First-principles data

[GW (G0W0@r2SCAN)] tritin tetroxide [Pbam]: calculated E_g (direct) = 1.834 eV
[HSE06] thallium(III) fluoride(010) surface [Pnma], 10.6 Å film: calculated E_g (direct) = 3.526 eV
[HSE06] BaMgS2 [Pnma], (100) surface, 3.6 Å film: calculated E_g (direct) = 3.275 eV
[HISS] In5NP3As [Cm]: calculated E_g (direct) = 0.413 eV
[HSE12] Sr4HgPb2(0001) surface [R-3m], 9.2 Å film: calculated E_g (direct) = 0.838 eV
[r2SCAN] CaLa2ZrO6(010) surface [P21/c], 12.0 Å film: calculated E_g (direct) = 3.933 eV
[HSE06] Pb3Sn2Se2Te3(100) surface [C2/m], 19.1 Å film: calculated E_g (direct) = 0.514 eV
[HSE06] C [Fd-3m], (111) surface, 4.1 Å film, hydrogen-capped: calculated E_g (direct) = 3.886 eV [measured: bulk C (Fd-3m): smallest direct gap 7.3 eV (ultraviolet reflectance with Kramers-Kronig analysis)]
[HSE06] Ga2Al2AsSb3 [Cm], (010) surface, 8.5 Å film: calculated E_g (direct) = 1.736 eV
[HISS] AgZnGaS3 [Cm], (010) surface, 5.7 Å film: calculated E_g (direct) = 3.350 eV
[HISS+SOC] Pb2CdSTe2(11-20) surface [P-3m1], 13.0 Å film (remark: doubtful: the cells may differ in a second way, such as a distortion that only some of them made, so their differences needn't come from the stated change): calculated E_g (direct) = 1.684 eV
[HISS] Mg3Hf2TiN6, (100) film, about 13 Å thick (on the ordered crystal's own axes), with Ca for the outermost Mg: calculated E_g (direct) = 2.338 eV
[HSE12s] anatase titanium dioxide [I41/amd]: calculated E_g (direct) = 4.413 eV [measured: smallest direct gap 3.5 eV (anatase)]
[HISS+SOC] La2ZnPtO6(11-20) surface [R-3], 8.5 Å film: calculated E_g (direct) = 2.969 eV
[HSEsol+SOC] Zr2Pt3Se10 [C2/m], 2D form, 1 layer: calculated E_g (direct) = 1.205 eV
[PBEsol] CsLiMgS2(100) surface [I-4m2], 4.2 Å film: calculated E_g (direct) = 2.913 eV